compound, space group, case, method, remark, result, experiment
Mg2PbSi, P6_3/mmc, -, DFT-r2SCAN, -, electronic density of states near the Fermi level (within about 0.2 eV) 0.495 states/eV per atom, -
Ga2AlNAs2, I-4m2, -, DFT-PBEsol, -, theoretical band gap 0.00 eV, -
SnTe, -, sheet, DFT-r2SCAN, -, lowest ω_opt(Γ) (< 0 if imaginary) 45.88 cm⁻¹, -
Li2Ag4PtNi, R-3m, -, r²SCAN+rVV10, -, electronic density of states near the Fermi level (within about 0.2 eV) 0.339 states/eV per atom, -
RuSi2, Fm-3m, -, DFT-PBE, -, lowest ω_opt(Γ) (< 0 if imaginary) 246.2 cm⁻¹, -
CuAu-type NiPt, -, magnetic moments reversed on every other (110) plane, RPBE, -, electronic density of states near the Fermi level (within about 0.4 eV) 1.681 states/eV per atom; maximum spin magnetic moment on a single atom 0.617 μB; energy with respect to the ferromagnetically initialized state 42.67 meV per Ni atom, "Ni0.5Pt0.5 (alloy, Fm-3m): ordered moment = 0.28 μB (for Ni, magnetic diffuse neutron scattering)"
Bi2Se3 (bismuth selenide), Pnma, -, DFT (LDA), -, average volume per atom 27.2 A^3/atom, volume = 28.11 Å³/atom (diffraction)
WSe2 (tungsten diselenide), -, freestanding sheet, HSE06@PBE, -, E_vac − E_CBM 3.09 eV, -
Se2S, C2, -, PET-OMAD-S+D3(BJ) (machine-learned potential), doubtful: it relaxed to a cell whose proportions differ from the given one's by over 8%, average volume per atom 21.3 A^3/atom, -
WTaS4, P-6m2, -, SCAN, -, electronic density of states near the Fermi level (within about 0.2 eV) 0.377 states/eV per atom, -
TiReS3Se, P3m1, at 6 GPa, PBE+D3(BJ), -, cell parameter a 3.216 Å; c-axis length 11.22 Å; crystal density 6.761 g/cm^3; avg. NN distance r_NN 2.398 Å; shortest center-to-vertex distance in the S coordination polyhedron 2.367 Å; distance from S to its farthest first-shell neighbor 2.385 Å, -
WPtPd2Si4, Pm, -, BLYP, -, average volume per atom 16.3 A^3/atom, -
YFe3, R-3m, "(0001)-plane biaxial strain: +2%, cell clamped out of plane", PET-OMat-S (machine-learned potential), -, ΔE vs. the undeformed cell 7.335 meV per atom; average of the two in-plane principal stresses (tension taken as positive) 3.819 GPa, -
MgSnO2, P4mm, using the CdSnO2 cell parameters, LDA (VWN), doubtful, reciprocal of the direction-averaged inverse hole effective mass 1.049 m_e, -
Al4Ga3As7, R3m, "R3m ordering, 29% unlike pairs", DFT (LDA), doubtful: it includes the strain energy of another functional's geometry, heat of formation -0.41 eV atom⁻¹, -
cubic magnesium germanide, -, -, DFT (LDA), -, average volume per atom 21.1 A^3/atom, -